First-principles data

- Ba-Cu compound Ba4Cu (Cmce, #64): optB86b-vdW volume 50.4 Å³/atom
- Ge23N24SnV72 (Fmm2, #42): r2SCAN volume 11.8 Å³/atom
- magnesium manganese fluoride MgMnF6 (R-3, #148): r2SCAN+U volume 11.7 Å³/atom
- rubidium thallium selenide RbTlSe3 (Cmc2_1, #36): r2SCAN+rVV10 volume 31.1 Å³/atom
- Sc2SnO5 (C2/c): r2SCAN volume 13.2 Å³/atom
- Ag2HgPbSe2Te2 (C2, #5): HSE06+D3 volume 29.9 Å³/atom
- Ni-Pt compound NiPt3 (R-3m, #166): r2SCAN volume 14.4 Å³/atom
- Ru3Ga (P4/mmm): r2SCAN volume 13.6 Å³/atom
- CuNiCr2O8 (P-1): r2SCAN+U+rVV10 volume 11.5 Å³/atom
- barium tantalum oxide Ba4Ta2O9 (P-6, #174): HSE06 volume 17.4 Å³/atom; vs experiment: Ba4Ta2O9 (P63/m): volume = 17.83 Å³/atom (diffraction)
- PrZnSbO (P4/nmm): r2SCAN+rVV10 volume 20.8 Å³/atom
- nickel silicide Ni3Si (I-4, #82): r2SCAN volume 10.9 Å³/atom
- Ca-Rh-Zn compound Ca4RhZn (F-43m, #216): r2SCAN volume 28.1 Å³/atom
- Pd7Ge (Fm-3m): r2SCAN volume 14.8 Å³/atom
- AgBiOSe (P4/nmm, #129): r2SCAN+rVV10 volume 18.7 Å³/atom
- MgGa5 (P-62m): r2SCAN volume 18.2 Å³/atom
- CsMg2O10P3 (Pbcn, #60): r2SCAN volume 14.8 Å³/atom; vs experiment: volume = 14.72 Å³/atom (293 K, diffraction)
- In2GeI8 (C2/m): r2SCAN+rVV10 volume 41.5 Å³/atom
- CaAgP (P63/mmc): r2SCAN volume 20.8 Å³/atom; vs experiment: CaAgP (P-62m): volume = 19.93 Å³/atom (diffraction)
- copper nickel oxide Cu2NiO3 (Pmmn, #59): r2SCAN volume 9.8 Å³/atom
- zirconium molybdenum oxide ZrMoO4 (P2/c, #13): r2SCAN+U volume 12.1 Å³/atom
- Ag16AlB15Se32 (I-4): r2SCANh volume 19.3 Å³/atom
- ruthenium tungsten nitride RuW23N48 (C222, #21): r2SCAN volume 20.7 Å³/atom
- Ru-Rh compound Ru3Rh13 (Amm2, #38): r2SCAN volume 13.7 Å³/atom